NiPt2AgAl4 in Pmmm
functional: MACE-MPA-0 (machine-learned potential)
remark: doubtful: it relaxed to a cell whose proportions differ from the given one's by over 8%
B_0: 159 GPa

cubic Ca1 Zn1 in Pm3̄m
functional: optB88-vdW
cell volume per atom: 23.0 Å3/atom

C10H10F6IN2P in C2/m, -0.5% biaxial strain in the (100) plane
functional: r2SCAN+D4
cell volume per atom: 11.8 Å3/atom
expt.: unstrained C10H10F6IN2P (C2/m): volume = 12.43 Å³/atom (170 K, diffraction)

cubic Pb2ScTaO6 in Fm-3m
functional: TASK
remark: doubtful
hole effective mass m_h* harmonically averaged over directions: 0.796 m_e

monoclinic Bi4 Cr1 Te7 in C2/m, -1.6% equibiaxial strain in (010)
functional: DFT-HSE06
magnetic moment per atom: 0.33 μB/atom

tetragonal Np1 Pd2 Si2 in I4/mmm, +2.4% equibiaxial strain in (110)
functional: DFT-r2SCAN
remark: not the ground state
DOS within ~0.2 eV of E_F: 0.705 states/eV per atom
degree of spin polarisation around E_F: 17.33 %
strain energy: 11.94 meV/atom
mean biaxial stress (tension positive): 4.271 GPa

tetragonal Ba2 In7 Pd1 in P4̄m2
functional: MS0
remark: doubtful
DOS within ~0.2 eV of E_F: 0.374 states/eV per atom

rhombohedral Ba1 Fe1 O6 Sc2 in R3̄
functional: MVS
DOS within ~0.2 eV of E_F: 0.440 states/eV per atom
degree of spin polarisation around E_F: 100 %
highest spin magnetic moment among all atomic sites: 3.496 μB

Hf2TaS5Te in P3m1, +0.8% biaxial strain in the (0001) plane
functional: DFT (LDA)
DOS within ~0.2 eV of E_F: 0.381 states/eV per atom

TaMoReSe6 in Cm, +2.25% shear strain between [001] and [010]
functional: HSE06+D3(BJ)
calculated electronic band gap: 0.99 eV

trigonal ordered Cd₀.₇₅Hg₀.₂₅Se₀.₂₅Te₀.₇₅ in P3m1
functional: DFT-PBEsol
calculated electronic band gap: 0.00 eV

cubic Cl6 Mo1 Tl1 in Fm3̄m
functional: WC
calculated electronic band gap: 0.00 eV